Within r²SCAN+rVV10, FeNaS2 [R-3m] is found to have a volume of 18.1 Å³/atom. In experiments on FeNaS2 (I222), the volume is 22.84 Å³/atom (diffraction).
Mn2KO4 [C2/c] was studied in r²SCAN+U, where its magnetic moment equals 0.00 μB/atom.
Mn3SeS2 [Cmcm] was studied in HSE06, where its magnetic moment equals 0.00 μB/atom.
Within r²SCAN, Ag6La4O4Se5 [I4/mmm] is found to have a density of 7.16 g/cm³ and a cohesive energy of 4.88 eV/atom.
Gd3Sr2Rb3O8 [R-3m] was studied in PBE, where its calculated band gap equals 2.94 eV.
ordered GeSe0.5S0.5 [Pmc2_1] was studied in r²SCAN+rVV10, where its density equals 4.79 g/cm³, its energy above competing phases equals 31 meV/atom and its cohesive energy equals 3.72 eV/atom.
Pt2NdB2C [I4/mmm] was studied in r²SCAN+rVV10, where its formation energy equals -0.71 eV/atom.
Lu5NaC2O4 [C2/m] was studied in r²SCAN, where its formation energy equals -2.36 eV/atom.
Within r²SCAN+rVV10, NiTeS [P2_1] is found to have a density of 6.05 g/cm³, an energy above competing phases of 121 meV/atom and a cohesive energy of 3.73 eV/atom.
Al6CoLa2 [Fm-3m] was studied in PBE, where its calculated band gap equals 0.00 eV.
Lu2SrO2F4 [P-3m1] was studied in HSE06, where its calculated least direct gap equals 6.87 eV, its density equals 7.39 g/cm³ and its energy above competing phases equals 57 meV/atom.
Ga3Ir3CrTi2 [P6_3/mcm] was studied in PBE, where its magnetic moment equals 0.00 μB/atom.